1. ZrRhIrSn in I-4m2: r2SCAN volume 17.0 A^3/atom
2. NaBi(IO3)4 in Cc: r2SCAN+rVV10 volume 15.3 A^3/atom [measured: volume 15.65 Å³/atom (273 K, diffraction)]
3. CaAg2Ga2 in P4/nmm: r2SCAN volume 20.5 A^3/atom
4. Hg2CdGeF6 in C2/m: r2SCAN+rVV10 volume 16.6 A^3/atom
5. RbSr(BH4)3 in Pna21: r2SCAN volume 11.2 A^3/atom
6. Rb2CdNp3S8 in Cm: r2SCAN+rVV10 volume 31.6 A^3/atom
7. La10Ga3As3 in P-62m: r2SCAN volume 30.2 A^3/atom
8. Ni2Cu3Al in Cmmm: r2SCAN volume 11.3 A^3/atom
9. Zr2Zn7 in R-3m: r2SCAN volume 15.7 A^3/atom
10. Rb2UBr6 in P21/c: r2SCAN+U volume 38.9 A^3/atom
11. Tl2Ge2O7 in Fd-3m: r2SCAN volume 11.1 A^3/atom
12. ZnV2O4 in P1: r2SCAN+U volume 10.7 A^3/atom [measured: ZnV2O4 (Fd-3m): volume 10.62 Å³/atom (diffraction)]